Calculated properties

DFT (r2SCAN) predicts that chalcopyrite copper gallium telluride [I$\bar{4}$2d, #122] (uniaxial strain ∥ [110]: +0.5%) has a hole effective mass (harmonic mean over directions) of 0.168 mₑ, a ΔE vs. the undeformed cell of 0.158 meV per atom and a uniaxial stress σ (positive in tension) of 0.373 GPa. Measurements on CuGaTe2 (I-42d) find a hole mass of 0.65 m_e (powder, doped, 300 K, density-of-states mass from measured Seebeck and Hall data).
DFT (PBEsol) gives rhombohedral Ag$_{6}$Cu [R$\bar{3}$, #148] a formation energy from the elements of 0.05 eV atom⁻¹.